DFT results

r2SCAN run on PbMg2Cl6 (space group P-31m) finished: E_form = -1.89 eV atom⁻¹
r2SCAN run on anti-K2NiF4-type Ba₄As₂O finished: net spin moment = 0.00 μ_B/atom
r2SCAN run on Ti₂N (dititanium nitride) (space group No. 129) finished: K0 = 202 GPa
r2SCAN run on TaMoB₂ (tantalum molybdenum boride) (space group No. 38) finished: E_form = -0.71 eV atom⁻¹
r²SCAN+U+rVV10 run on Ba2 Cu1 La4 O10 Pt1 (space group No. 65) finished: shear modulus G = 56 GPa, E = 147 GPa
PBEsol+DMFT at 600 K with U = 9.3 eV run on Br2 Ni5 O12 Se4 (space group No. 2), u: 9.3, double counting: following, bands: pbesol, kelvin: 600 finished: magnetic-ion share of the DMFT DOS at the gap edge where that share is smaller (0 if gapless or if a wide band sets the gap) = 28 %
HSE06 run on GeH₃Cl (germyl chloride) (space group No. 36) finished: computed band-gap energy = 5.88 eV
AFQMC on cohesion (with the RPA's size correction) run on rock-salt calcium telluride (space group No. 225) finished: cohesive energy from auxiliary-field quantum Monte Carlo = 3.991 eV atom⁻¹, relative correlation contribution to the cohesive energy = 29 % [observed: cohesive energy = 662 kJ/mol (heats of formation)]
r2SCAN run on Gd-Co-Ga compound GdCoGa₅ (space group No. 123) finished: net spin moment = 0.00 μ_B/atom
derived from the RPA on the spins' coupling (on r²SCAN+U's orbitals) run on K₂MoF₅ (potassium molybdenum fluoride) (space group No. 15) finished: RPA energy of the ferromagnetic state relative to the most stable antiparallel order = 6.1 meV per magnetic atom
r2SCAN run on LiNO3 (space group R-3c) finished: net spin moment = 0.00 μ_B/atom
r2SCAN run on As3 P1 Sn2 Zn2 (space group No. 5) finished: shear modulus G = 38 GPa, E = 94 GPa
r2SCAN run on α-gadolinium metaborate finished: K0 = 133 GPa
r2SCAN run on V-Mo-Cr compound V₈MoCr₂ (space group No. 12), (501̄) face finished: surface energy = 2.61 J m⁻²
HSE06 run on In1 S1 Te1 (space group No. 14) finished: computed direct gap Eg^dir = 1.66 eV
r2SCAN run on wurtzite-derived beryllium silicon nitride finished: V/N = 8.3 A^3/atom [observed: volume = 8.36 Å³/atom (diffraction)]